PBEsol predicts that tetragonal lead metastannate (space group P4mm, No. 99) has a cell parameter a of 4.078 Å, a crystal density of 9.034 g/cm^3, an average nearest-neighbour interatomic distance of 2.137 Å and an average nearest-neighbor distance around Sn (CN = 5) of 2.045 Å. Experiment gives PbSnO3 (phase not stated) a density of 8.1 g/cm³.

PBEsol gives triclinic KHTe (space group P1, No. 1) a cell parameter a of 5.547 Å, a lattice parameter b of 5.561 Å and a unit-cell edge length c of 6.269 Å.

r2SCAN predicts that a substitutional hafnium impurity at the zinc site (Hf_Zn) in chalcopyrite-type zinc tin antimonide (1 in 8) has a cell parameter a of 6.365 Å, a unit-cell edge length c of 12.75 Å, a ⟨d⟩ from the doped site to its 4 NNs of 2.780 Å and an atomic volume change ΔΩ/Ω_0 of 2.302 %.

r2SCAN gives HfNiAl5 (space group P4/mmm) a cell parameter a of 4.096 Å, a unit-cell edge length c of 6.624 Å, a crystal density of 5.559 g/cm^3, an average nearest-neighbour interatomic distance of 2.556 Å and an average nearest-neighbor distance around Hf (CN = 12) of 2.872 Å.

r2SCAN gives trigonal TiTaC (space group P3m1, No. 156) a cell parameter a of 3.078 Å, a unit-cell edge length c of 4.916 Å, a crystal density of 9.912 g/cm^3, an average nearest-neighbour interatomic distance of 2.155 Å and a minimum nearest-neighbour distance of 2.144 Å.

r2SCAN predicts that trigonal Cs3As2Cl9 (space group P-3m1, No. 164) has a cell parameter a of 7.450 Å and a unit-cell edge length c of 9.035 Å.

r2SCAN predicts that tetragonal HfW3N2 (space group P4mm, No. 99) has a cell parameter a of 3.105 Å and a unit-cell edge length c of 7.825 Å.

r2SCAN predicts that a substitutional zinc impurity at the germanium site (Zn_Ge) (site 1 of 2) in tetragonal HfCo4Ge6 (space group I-42m, No. 121) (1 in 18) has a cell parameter a of 6.146 Å, a unit-cell edge length c of 8.475 Å, a ⟨d⟩ from the doped site to its 4 NNs of 2.420 Å and an atomic volume change ΔΩ/Ω_0 of -0.520 %.

r2SCAN gives a substitutional gallium impurity at the indium site (Ga_In) (site 6 of 7) in monoclinic In7P5Sb2 (space group Cm, No. 8) (1 in 21) a cell parameter a of 7.429 Å, a lattice parameter b of 4.280 Å, a unit-cell edge length c of 24.79 Å, a ⟨d⟩ from the doped site to its 4 NNs of 2.512 Å and an atomic volume change ΔΩ/Ω_0 of -1.064 %.

r2SCAN gives tetragonal Ir2Co (space group I4/mmm, No. 139) a cell parameter a of 2.681 Å, a unit-cell edge length c of 10.99 Å, a crystal density of 18.65 g/cm^3, an average nearest-neighbour interatomic distance of 2.606 Å and a minimum nearest-neighbour distance of 2.606 Å.

r2SCAN gives Sc3PtGa2Al3 (space group P-62m) a cell parameter a of 6.677 Å and a unit-cell edge length c of 4.109 Å.

HSE06 predicts that rhombohedral RbNaHg2Br6 (space group R-3, No. 148) has a cell parameter a of 7.219 Å, a unit-cell edge length c of 25.24 Å, a crystal density of 4.326 g/cm^3, an average nearest-neighbour interatomic distance of 2.888 Å and a minimum nearest-neighbour distance of 2.800 Å.

r2SCAN predicts that tetragonal Sc5SiSe4 (space group I4/m, No. 87) has a cell parameter a of 8.690 Å, a unit-cell edge length c of 5.447 Å, a crystal density of 4.592 g/cm^3, an average nearest-neighbour interatomic distance of 2.667 Å and an average nearest-neighbor distance around Si (CN = 6) of 2.646 Å.

r2SCAN predicts that monoclinic Mg2ZnN2 (space group C2/m, No. 12) has a cell parameter a of 11.13 Å, a lattice parameter b of 3.872 Å, a unit-cell edge length c of 7.378 Å, a crystal density of 3.557 g/cm^3, an average nearest-neighbour interatomic distance of 1.974 Å and a β (conventional cell) of 123.5 °.

r2SCAN gives Nb substituting for Ti in TiRuAl5 (space group P4/mmm) (1 in 4) a cell parameter a of 4.111 Å, a unit-cell edge length c of 6.644 Å, a ⟨d⟩ from the doped site to its 12 NNs of 2.863 Å and an atomic volume change ΔΩ/Ω_0 of 0.127 %.

r2SCAN gives tetragonal ScRhPtSn (space group I-4m2, No. 119) a cell parameter a of 4.217 Å, a unit-cell edge length c of 7.587 Å, a crystal density of 11.37 g/cm^3, an average nearest-neighbour interatomic distance of 2.836 Å and a minimum nearest-neighbour distance of 2.836 Å.

r2SCAN gives orthorhombic VRuCoPt (space group Pmmm, No. 47) a cell parameter a of 3.612 Å, a lattice parameter b of 3.685 Å and a unit-cell edge length c of 3.859 Å.

r2SCAN predicts that a substitutional cadmium impurity at the indium site (Cd_In) in monoclinic Pt4In (space group C2/c, No. 15) (1 in 6) has a cell parameter a of 6.964 Å, a lattice parameter b of 13.98 Å, a unit-cell edge length c of 4.183 Å, a ⟨d⟩ from the doped site to its 13 NNs of 2.901 Å and an atomic volume change ΔΩ/Ω_0 of -0.142 %.

r2SCAN gives Ba2Sr6Au (space group Fm-3m) a cell parameter a of 12.46 Å, a crystal density of 3.422 g/cm^3, an average nearest-neighbour interatomic distance of 3.389 Å and a minimum nearest-neighbour distance of 3.098 Å.

r2SCAN predicts that a substitutional silver impurity at the gold site (Ag_Au) in tetragonal LaAu2ZnGa (space group I-4m2, No. 119) (1 in 10) has a cell parameter a of 4.362 Å, a unit-cell edge length c of 11.05 Å, a ⟨d⟩ from the doped site to its 5 NNs of 2.613 Å and an atomic volume change ΔΩ/Ω_0 of 0.063 %.

r2SCAN gives Ca2Ni4ZnP3 (space group P-4m2) a cell parameter a of 3.948 Å and a unit-cell edge length c of 9.296 Å.

r2SCAN gives Ge substituting for Al (site 2 of 2) in D022 NbAl3 (space group I4/mmm) (1 in 27) a cell parameter a of 3.832 Å, a unit-cell edge length c of 8.550 Å, a ⟨d⟩ from the doped site to its 12 NNs of 2.830 Å and an atomic volume change ΔΩ/Ω_0 of -0.148 %.

r2SCAN gives VTc (space group Pm-3m) a cell parameter a of 3.006 Å. In the lab, it shows a = 3.025 Å (diffraction).

r2SCAN gives Pt substituting for Co (site 5 of 8) in Co8NiAg (space group P3m1) (12.5% Pt) a cell parameter a of 2.581 Å, a unit-cell edge length c of 20.84 Å, a ⟨d⟩ from the doped site to its 12 NNs of 2.625 Å and an atomic volume change ΔΩ/Ω_0 of 5.448 %.

r2SCAN gives monoclinic Sn2Ge5Se2Te5 (space group Cm, No. 8) a cell parameter a of 7.805 Å, a lattice parameter b of 4.204 Å and a unit-cell edge length c of 24.31 Å.

r2SCAN gives Ge substituting for In in AgInTe2 (space group I-42d) (25% Ge) a cell parameter a of 6.506 Å, a unit-cell edge length c of 12.78 Å, a ⟨d⟩ from the doped site to its 4 NNs of 2.769 Å and an atomic volume change ΔΩ/Ω_0 of -0.865 %.

r2SCAN predicts that hexagonal MgCu6Al (space group P-6m2, No. 187) has a cell parameter a of 5.205 Å and a unit-cell edge length c of 4.243 Å.

r2SCAN predicts that orthorhombic Ca2AuGa (space group Amm2, No. 38) has a cell parameter a of 4.513 Å, a lattice parameter b of 4.171 Å, a unit-cell edge length c of 10.95 Å, a crystal density of 5.586 g/cm^3, an average nearest-neighbour interatomic distance of 2.879 Å and a minimum nearest-neighbour distance of 2.661 Å.

r2SCAN gives a substitutional palladium impurity at the copper site (Pd_Cu) (next to 4 Cu, 2 Fe and 8 Hf) in orthorhombic Hf4FeCu3 (space group Pmmm, No. 47) (1 in 12) (remark: doubtful: the cells may differ in a second way, such as a distortion that only some of them made, so their differences needn't come from the stated change) a cell parameter a of 3.122 Å, a lattice parameter b of 4.528 Å, a unit-cell edge length c of 9.291 Å and a ⟨d⟩ from the doped site to its 14 NNs of 2.993 Å.

r2SCAN predicts that a substitutional germanium impurity at the aluminum site (Ge_Al) (next to 8 Al and 4 W) in tetragonal W2RuAl5 (space group P4/mmm, No. 123) (1 in 20) has a cell parameter a of 3.795 Å, a unit-cell edge length c of 8.228 Å, a ⟨d⟩ from the doped site to its 12 NNs of 2.777 Å and an atomic volume change ΔΩ/Ω_0 of 0.227 %.

PBEsol gives rhombohedral RhCo2NiAl4 (space group R-3m, No. 166) a cell parameter a of 4.071 Å, a unit-cell edge length c of 19.97 Å, a crystal density of 6.735 g/cm^3, an average nearest-neighbour interatomic distance of 2.462 Å and a minimum nearest-neighbour distance of 2.454 Å.

r2SCAN predicts that a substitutional tin impurity at the gallium site (Sn_Ga) in trigonal GaGeO3 (space group P-31m, No. 162) (16.7% Sn) has a cell parameter a of 5.039 Å, a unit-cell edge length c of 5.987 Å, a ⟨d⟩ from the doped site to its 6 NNs of 2.068 Å and an atomic volume change ΔΩ/Ω_0 of 5.262 %.